Calculated properties

Task: estimate the r²SCAN result for the (100) facet of Sc2GeSe (space group I4_1/amd, No. 141) (slab: large).
Answer: adsorption energy of O by r2SCAN -0.85 eV

Task: estimate the r²SCAN result for the (001) facet of Ca4Cd3ZnHf8O24 (space group Pmc2_1, No. 26).
Answer: surface energy 1.55 J/m²

Task: estimate the r²SCAN result for LaMnTi2O6 (space group Pmc2_1, No. 26).
Answer: largest atomic moment 3.99 μB, magnetisation 0.00 T and lead of parallel spins over the best other order -9 meV per magnetic atom

Task: estimate the GGA-PBEsol result for CsNaCa2Re2O10 (space group P4/nmm).
Answer: volume 17.7 Å³ per atom

Task: estimate the PET-MAD result for Pt3InSn5 (space group Imm2, No. 44) (temperature: 1200).
Answer: difference between the largest and the smallest expansion along the cell's axes, from 300 K to 1200 K, in dynamics under a universal potential 0.3 10⁻⁶/K

Task: estimate the r²SCAN+rVV10 result for the (010) facet of KCuZrSe3 (space group Cmcm, No. 63) (atoms: as cut, against: TiO2).
Answer: semilocal ionisation energy 1.33 eV, semilocal electron affinity 0.84 eV, barrier for electrons from rutile TiO2 without a hybrid 4.51 eV, barrier for holes from rutile TiO2 without a hybrid -6.24 eV and limiting barrier from rutile TiO2 without a hybrid -6.24 eV

Q: What does r²SCAN+rVV10 give for LiZnI3 (space group P1)?
A: The bulk modulus is 15 GPa.

Q: What does the study of a defect (r²SCAN, against HSE06's band edges) give for interstitial H in K2NaInSb2 (space group Ibam)?
A: The defect's formation energy in mid-gap, under the growth that favours it is 1.39 eV.

Q: What does r²SCAN+U, scaled to measurement give for Ca2MgSc2HfO8 (space group P21/c) (ion: Mn2+) (remark: relaxed in a mixed state, so perhaps too high)?
A: The energy of Mn²⁺'s emission from r2SCAN+U is 1.89 eV.

Q: What does r²SCAN give for MnP-type PdSn?
A: The volume is 19.5 Å³ per atom.
When it is measured, the volume is 18.74 Å³/atom (diffraction).

Q: What does HSE give for Mg2CdBe2Te5 (space group P2_1, No. 4)?
A: The calculated least direct gap is 3.16 eV and the calculated band gap with spin-orbit coupling is 2.84 eV.

Q: What does r²SCAN+rVV10 give for GaNbSi22O48 (space group P1, No. 1)?
A: The magnetic moment is 0.00 μB per atom.

Task: estimate the HSE result for LiBa4Ta3N8 (space group P2_1/c, No. 14).
Answer: calculated band gap 3.29 eV

Q: What does r²SCAN give for Sm6ReO12 (space group R-3, No. 148) (remark: 4f moments left out; the magnetic order is undecided)?
A: The largest atomic moment is 0.46 μB, the magnetisation is 0.04 T and the lead of parallel spins over the best other order is 0.0 meV per magnetic atom.

Q: What does the study of a defect (r²SCAN+rVV10, against HSE06's band edges) give for the H interstitial (H_i) in Ca4SnSe2S3 (space group Cmcm, No. 63)?
A: The defect's formation energy in mid-gap, under the growth that favours it is 0.80 eV.

Q: What does r²SCAN+rVV10 give for Na2ZnSiTe4 (space group I-42m)?
A: The volume is 32.8 Å³ per atom.

Q: What does r²SCAN give for CrB-type VB (space group Cmcm)?
A: The formation energy is -0.92 eV per atom.
Experiment gives VB (Cmcm) a formation enthalpy of -33.1 kcal/mol (298 K).

Q: What does r²SCAN+U+rVV10 give for GdTi14Ge16TaO48 (space group R3, No. 146) (remark: the magnetic order is undecided)?
A: The largest atomic moment is 6.79 μB, the magnetisation is 0.07 T and the lead of parallel spins over the best other order is 0.0 meV per magnetic atom.

Task: estimate the r²SCAN result for PrPaO4 (space group C2/m).
Answer: density 8.68 g/cm³ and energy above competing phases 20 meV/atom

Q: What does r²SCAN give for the (11-3) surface of Ni5Pt10CuZn3Al (space group Pm) (remark: on the first side of (11−3), with the saddle 0.14 eV below the gas)?
A: The barrier to splitting gaseous H2O in r2SCAN is 0.00 eV.

Task: estimate the HSE result for In8Al8Se7S9 (space group P-1, No. 2).
Answer: calculated least direct gap 2.22 eV and calculated band gap with spin-orbit coupling 2.15 eV

Task: estimate the r²SCAN result for MgHfIr2 (space group Fm-3m, No. 225).
Answer: density 15.25 g/cm³, energy above competing phases -87 meV/atom, cohesive energy 6.49 eV/atom and states at Fermi level 0.05 per eV per atom

Task: estimate the r²SCAN result for Mn4Co5Ga (space group P4/mmm, No. 123).
Answer: formation energy -0.14 eV per atom

Q: What does r²SCAN give for Fe2CoAu (space group P4/nmm) (remark: the magnetic order is undecided)?
A: The magnetic moment is 1.95 μB per atom.